Compound; Space group; Method; Mean atomic volume [Å³/atom]; measured
SrZr2VN5; Cmc2_1; r²SCAN; 12.5; -
SrPtAs2O5; Pnma; r²SCAN; 17.4; -
CaAgCuCl4; Imma; r²SCAN; 23.3; -
Cu3NiO4; P-1; r2SCAN+U; 10.0; -
Pt; -; r²SCAN; 15.3; volume 15.08 Å³/atom (diffraction)
CoRh3O6; C2/m; r2SCAN+U; 11.5; -
AlMo3O6; R-3; r2SCAN+U; 11.1; -
PbTiO2; P2/c; r2SCAN+U+rVV10; 15.5; -
TlCu3Ti2Se5; Cmcm; r²SCAN; 20.2; -
SrTaVO6; P2_1/c; r²SCAN; 14.2; -
C3Sb5As; P-3; r2SCAN+rVV10; 22.6; -
ordered Mg0.75Hg0.25O; Pmn2_1; r²SCAN; 13.1; -